As measured, MgSiN2 (Pna21) has a smallest direct gap of 6.35 eV (film, optical transmittance). PW91 predicts that MgSiN2 in R3m (on the lattice of MgGeN2) has a calculated smallest direct gap of 0.728 eV.
rSCAN predicts that Ge₂Si₅ in No. 74 has a calculated smallest direct gap of 0.599 eV.
PBE predicts that MgCd₃Zn₂O₆ in No. 156 has a calculated smallest direct gap of 0.148 eV.
WC gives ordered AlP₀.₂₅As₀.₅Sb₀.₂₅ in No. 6 (-2.25% biaxial strain parallel to (010)) a calculated smallest direct gap of 0.753 eV.
When La2O3 (C-form, Ia-3) is measured, the optical gap is 5.6 eV (film, onset of strong absorption, UV absorption edge). GW (G0W0@PBEsol) predicts that hexagonal lanthanum oxide in No. 164 ([0001] axis strained uniaxially by -2%) has a calculated smallest direct gap of 5.529 eV.
PBE0@PBE gives TaCl₂I₂ in No. 71 (+4.5% shear, axes [010] and [100]) a calculated smallest direct gap of 2.635 eV.
BLYP+D3 gives LiAgCSe3 in Cc (at 6 GPa) a calculated smallest direct gap of 1.256 eV.
HSE06@PBE predicts that Na2TaNbO6 in R3 (-3% biaxial strain in the (0001) plane) has a calculated smallest direct gap of 4.820 eV.
PBE0 gives Li₂MgZrO₄ in No. 119 ([001] axis strained uniaxially by -0.8%) a calculated smallest direct gap of 5.677 eV.
GW (G0W0@PBE) gives ordered KTa₀.₅Nb₀.₅O₃ in No. 99 a calculated smallest direct gap of 3.577 eV.
HSE06@PBE gives GeSi3O8 in C2/m a calculated smallest direct gap of 6.058 eV.
HSE06@PBE predicts that a free-standing 2D crystal of ordered Hf₀.₅Zr₀.₅S₂ has a calculated smallest direct gap of 2.080 eV.
GW (G0W0@PBE) predicts that ordered In₀.₅Ga₀.₂₅Al₀.₂₅N in No. 6 has a calculated smallest direct gap of 1.675 eV.
In experiments on LiNbO3 (R3c), the smallest direct gap is 4.12 eV (optical absorption). HSE06@PBE predicts that ferroelectric LiNbO3 in R3c has a calculated smallest direct gap of 5.496 eV.
PBEsol predicts that AgCu7O4 in C2/m (+4.5% biaxial strain in the (001) plane) has a calculated smallest direct gap of 0.442 eV.
In the lab, AlN (F-43m) shows a smallest direct gap of 5.93 eV (film, spectroscopic ellipsometry). GW (G0W0@PBE) gives AlN in P63/mmc a calculated smallest direct gap of 3.936 eV.
LDA predicts that InGa7P8 in P3m1 (+2% biaxial strain in the (0001) plane) has a calculated smallest direct gap of 0.591 eV.
WC gives La₂YAlO₆ in No. 38 a calculated smallest direct gap of 3.059 eV.
Experimentally, unstrained InGaP2 (alloy, F-43m) has a band gap of 1.9 eV (295 K). HSE06@PBE gives InGaP2 in P3m1 (+0.8% biaxial strain in the (0001) plane) a calculated smallest direct gap of 1.100 eV.
PBEsol predicts that Hf3Si3N8 in Pm (on the lattice of Ge3Si3N8) (remark: doubtful: a control may not isolate what it is meant to, or may not be quite as described) has a calculated smallest direct gap of 1.618 eV.
HSE06@PBE predicts that K2Zn6O7 in P42/mnm (-1.6% biaxial strain in the (001) plane) has a calculated smallest direct gap of 2.630 eV.
GW (G0W0@PBE) predicts that tetragonal lead titanate ([001] axis strained uniaxially by -1.5%) has a calculated smallest direct gap of 4.486 eV.
TPSS predicts that ordered Sn₀.₂₅Ge₀.₇₅O₂ in No. 148 has a calculated smallest direct gap of 1.337 eV.
GW (G0W0@LDA) predicts that MgCd₂Te₃ in No. 156 has a calculated smallest direct gap of 1.804 eV.